Task: estimate the PBE+U result for Sm2NiPtO6 (space group P2_1/c).
Answer: formation energy from the elements -2.54 eV/atom

Task: estimate the PBE result for MgCuF4 (space group Cmmm).
Answer: formation energy from the elements -2.49 eV/atom

Q: What does r²SCAN give for hcp Cd (under 4.5 GPa pressure) (remark: doubtful: the cell may not be fully relaxed)?
A: The density of states within about 0.2 eV of the Fermi energy is 0.261 states/eV per atom and the average electron speed at the Fermi level is 12.00 10⁵ m/s.

Q: What does SevenNet-l3i5 (machine-learned potential) give for a sheet of Sb2SeTe2?
A: The wavenumber of the lowest-lying optical phonon at the Brillouin zone centre (negative if imaginary) is 31.24 1/cm.

Task: estimate the PBE+D3(BJ) result for Ta2SSe3 (space group Cm) (remark: doubtful: the average over energy may be far from the value at the Fermi level itself, and can even change the other way).
Answer: density of states within about 0.4 eV of the Fermi energy 0.616 states/eV per atom

Q: What does PBE give for TlInAsCl (space group Fmmm)?
A: The V/N is 29.8 Å³/atom.

Task: estimate the SevenNet-l3i5+D3(BJ) (machine-learned potential) result for GaAlP2 (space group P3m1) (under 0.5 GPa pressure).
Answer: wavenumber of the lowest-lying optical phonon at the Brillouin zone centre (negative if imaginary) 95.35 1/cm

Q: What does PBE give for AgCu2Al (space group P-6m2)?
A: The average electron speed at the Fermi level is 9.489 10⁵ m/s.

Q: What does PBE give for KAgAlF5 (space group Pmmm) (strained +1.12% in shear between [001] and [100])?
A: The theoretical lowest direct bandgap is 3.292 eV.

Q: What does PBEsol give for Ag2Li4BiSb (space group P4/nmm)?
A: The density of states within about 0.4 eV of the Fermi energy is 0.177 states/eV per atom.

Task: estimate the GFN1-xTB (tight binding) result for HfZr2TiSe8 (space group P2/m) (+0.5% isotropic strain within the (100) plane).
Answer: density of states within about 0.4 eV of the Fermi energy 0.773 states/eV per atom

Task: estimate the LDA result for Ba2HfZrO6 (space group P4/mmm) (at 6 GPa).
Answer: theoretical lowest direct bandgap 3.434 eV

Task: estimate the PBE+D3(BJ) result for WMo3S8 (space group Imm2) (+1% biaxial strain in the (010) plane, other dimensions held).
Answer: mean NN distance 2.407 Å, min. S–1NN distance 2.405 Å and longest S–X distance (X = first-shell neighbor) 2.414 Å

Q: What does PBE give for CSi2O6 (space group C2)?
A: The density ρ is 2.825 g cm⁻³, the mean NN distance is 1.499 Å, the lattice parameter along the a axis is 7.670 Å, the lattice parameter b is 4.888 Å, the length of lattice vector c is 5.149 Å and the cell angle beta (conventional cell) is 90.96 deg.

Q: What does CHGNet 0.3.0 (machine-learned potential) give for GaAlN2 (space group P3m1) (+1.5% isotropic strain within the (0001) plane)?
A: The E(ε) − E(0) is 4.594 meV per atom and the ⟨σ∥⟩ (tension positive) is 4.250 GPa.

Task: estimate the r²SCAN result for SiGe (space group I-4m2) (remark: without LO-TO splitting).
Answer: highest phonon wavenumber at q = 0 (without LO–TO splitting) 479 1/cm
In the lab, Si0.5Ge0.5 (diamond-type random alloy, Fd-3m) shows a highest zone-centre phonon of 490 cm⁻¹ (film, 300 K, Raman scattering).

Q: What does HSE06@PBE give for N-phase NaNbO3?
A: The theoretical lowest direct bandgap is 4.708 eV.
In the lab, NaNbO3 (Pbcm) shows a smallest direct gap of 4.45 eV (295 K, spectroscopic ellipsometry).

Task: estimate the PBE result for Sb4Te2Se (space group R-3m) (remark: doubtful: so small a gap may close between the k-points).
Answer: theoretical bandgap 0.02 eV

Task: estimate the PBE+D3(BJ) result for CdSnS3 (space group R3m) (uniaxial [1-100] strain of +3%).
Answer: V/N 21.8 Å³/atom

Q: What does LDA give for a sheet of BiSbTe3 (+6% in-plane biaxial strain)?
A: The theoretical lowest direct bandgap is 0.873 eV.

Q: What does PBE+D3(BJ) give for ReMoS2Te2 (space group P3m1) (+2% isotropic strain within the (0001) plane)?
A: The density of states within about 0.2 eV of the Fermi energy is 0.503 states/eV per atom, the E(ε) − E(0) is 7.340 meV per atom and the ⟨σ∥⟩ (tension positive) is 2.995 GPa.

Task: estimate the EAM (force field) result for Fe3CoPt4Ag4 (space group Pmm2).
Answer: V/N 14.2 Å³/atom

Task: estimate the PBE result for Li2TaNbO6 (space group R-3) (-1.5% uniaxial strain along [11-20]).
Answer: E(ε) − E(0) 1.847 meV per atom and uniaxial stress (tension positive) -3.300 GPa

Task: estimate the PET-MAD-S 1.6 (machine-learned potential) result for PbMgSeTe (space group R3m) (on the lattice of PbCdSeTe) (remark: without LO-TO splitting).
Answer: highest phonon wavenumber at q = 0 (without LO–TO splitting) 194 1/cm

Q: What does PBEsol give for Mg3CdF8 (space group C2/m)?
A: The average distance from the Cd site to its 6 nearest neighbors is 2.214 Å.

Q: What does SevenNet-0 (machine-learned potential) give for SnPtS4 (space group P2/m) (remark: doubtful: it includes the strain energy of another functional's geometry)?
A: The formation energy from the elements is -0.31 eV/atom.

Q: What does r²SCAN give for RuAl (space group P4/mmm) (with the lattice vectors of RuNi) (remark: without LO-TO splitting)?
A: The highest phonon wavenumber at q = 0 (without LO–TO splitting) is 400 1/cm.

Q: What does PBE0 give for InAlN2 (space group P3m1)?
A: The theoretical bandgap is 2.90 eV.
Measurements on Al0.5In0.5N (alloy, wurtzite, P63mc) find an optical gap of 2.56 eV (film, sputtered on sapphire, degenerate n-type 10^20-10^21 cm-3, Burstein-Moss shifted).

Q: What does PBEsol give for TaZrC2 (space group R-3m)?
A: The density of states within about 0.2 eV of the Fermi energy is 0.282 states/eV per atom, the average electron speed at the Fermi level is 7.276 10⁵ m/s, the arithmetic mean of the Voigt and Reuss shear moduli is 206.0 GPa, the Hill Young's modulus EH is 499.5 GPa, the C11 is 550.9 GPa and the C12 is 143.0 GPa.

Q: What does PBEsol give for LiMg2 (space group P-3m1) (uniaxial [11-20] strain of +1.5%)?
A: The density of states within about 0.2 eV of the Fermi energy is 0.425 states/eV per atom, the E(ε) − E(0) is 0.596 meV per atom and the uniaxial stress (tension positive) is 0.346 GPa.

Q: What does r²SCAN give for Cd3ZnPbSeTe4 (space group C222) (on the lattice of Cd3ZnHgSeTe4)?
A: The theoretical lowest direct bandgap is 1.173 eV.

Q: What does MACE-MPA-0 (machine-learned potential) give for ZnHgSSe (space group Pmm2) (-1.5% isotropic strain within the (001) plane)?
A: The E(ε) − E(0) is 1.880 meV per atom and the ⟨σ∥⟩ (tension positive) is -0.810 GPa.